First-principles data

| Formula | Space group | System | Method | Remark | Result | experimental value |
|---|---|---|---|---|---|---|
| RbBiTe2 | R-3m | - | r2SCAN | - | CBM effective mass 0.17 mₑ | - |
| hexagonal cadmium selenide | - | at a pressure of 1 GPa | PET-MAD-S 1.6 (machine-learned potential) | - | mean atomic volume 28 Å3/atom | CdSe (P63mc) at ambient pressure: volume 28.05 Å³/atom (diffraction) |
| zinc(II) oxide | - | under +1.5% shear between [1-100] and [11-20] | BLYP | - | theoretical lowest direct bandgap 0.966 eV | unstrained ZnO (P63mc): band gap 3.2 eV (300 K) |
| Sc2Cu2STe3 | C2 | - | MACE-MPA-0 (machine-learned potential) | - | ΔHf -0.9 eV atom⁻¹ | - |
| δ-Ni2Al3 | P-3m1 | - | PBEsol | - | density of states N(E) averaged over approximately EF ± 0.4 eV 0.283 states/eV per atom; Γ-point frequency of the computational cell's topmost phonon branch 383.6 cm^-1 | - |
| BaMn2Sb2 | I4/mmm | +3% uniaxial strain along [100], other dimensions held | PBEsol | not the ground state | lowest optical phonon frequency at Γ (imaginary shown as negative) 21.39 cm^-1 | - |
| ferric vanadate | F222 | - | r2SCAN | - | density of states N(E) averaged over approximately EF ± 0.4 eV 0.149 states/eV per atom; Γ-point frequency of the computational cell's topmost phonon branch 832.6 cm^-1; maximum atom-resolved spin moment 3.811 μB | FeVO4 (P-1): ordered moment 4.51 μB (for Fe, the largest of three sites, along the ellipse's major axis, at 2 K, by neutron diffraction) |
| Ti3RuCN | Amm2 | - | PET-MAD-S 1.6 (machine-learned potential) | - | lowest optical phonon frequency at Γ (imaginary shown as negative) 50.13 cm^-1 | - |
| InLi2Pt | P4/mmm | - | PBEsol | - | orientation-averaged ρλ product 10.10 10⁻¹⁶ Ω m²; ρλ figure of merit for basal-plane transport 9.534 10⁻¹⁶ Ω m²; ρ0λ along c 11.44 10⁻¹⁶ Ω m²; Poisson's ratio (Hill) 0.298; polycrystalline P-wave velocity 3.580 km s⁻¹; polycrystalline transverse sound velocity 1.921 km s⁻¹ | - |
| HgCd3S2Se2 | R3m | - | PET-MAD-S 1.6 (machine-learned potential) | - | bulk elastic modulus 52 GPa | - |
| Cs5HBr4 | C2/m | - | HSE06 | doubtful: it includes the strain energy of another functional's geometry | ΔHf -1.6 eV atom⁻¹ | - |
| TlKS2 | P-6m2 | - | r2SCAN | - | ΔHf -0.7 eV atom⁻¹ | - |
| ZnMn3S2Te2 | Pm | - | HSE06 | - | shortest center-to-vertex distance in the Te coordination polyhedron 2.617 Å; longest Te bond length in the first coordination shell 2.778 Å | - |
| Ga2Ni3Ba | P6/mmm | - | r2SCAN | - | density of states N(E) averaged over approximately EF ± 0.2 eV 0.388 states/eV per atom; Drude plasma energy ħω_p averaged over directions 4.173 eV; ab-plane unscreened plasma frequency 2.354 eV; Drude plasma frequency for light polarized along c 6.415 eV; orientation-averaged ρλ product 18.06 10⁻¹⁶ Ω m²; ρλ figure of merit for basal-plane transport 42.12 10⁻¹⁶ Ω m² | - |
| VNbO5 | Ama2 | - | PBEsol | - | mean high-frequency relative permittivity 3.658; mean long-wavelength refractive index 1.913 | - |
| PdBaSi2 | R-3m | - | HSE06 | doubtful: it includes the strain energy of another functional's geometry | ΔHf -0.6 eV atom⁻¹ | - |
| Cu3Li | Pmm2 | - | rMS-RPBEl | - | theoretical band gap 0.0 eV | - |
| ScNaSe2 | P-3m1 | - | BEEF-vdW | - | mean atomic volume 24 Å3/atom | - |
| Al2Ga3N4Sb | Cm | - | HSE06 | - | theoretical band gap 0.0 eV | - |
| LaSc2AlN4 | R3m | - | rVV10 | - | density of states N(E) averaged over approximately EF ± 0.2 eV 0.036 states/eV per atom | - |
| Sn6SSe3Te2 | Pmm2 | - | SOGGA | - | theoretical band gap 0.0 eV | - |
| Zn4Hg3Se7 | I-4m2 | at the lattice parameters of Hg3Zn4S7 | PBEsol+D3 | - | theoretical band gap 0.7 eV | - |
| Pt8Ta | I4/mmm | under uniaxial strain of -0.8% in the [100] direction | PBEsol | - | lowest optical phonon frequency at Γ (imaginary shown as negative) 94.69 cm^-1 | - |
| ZnSc2La | P4mm | - | PET-OMat-S (machine-learned potential) | - | bulk elastic modulus 47 GPa | - |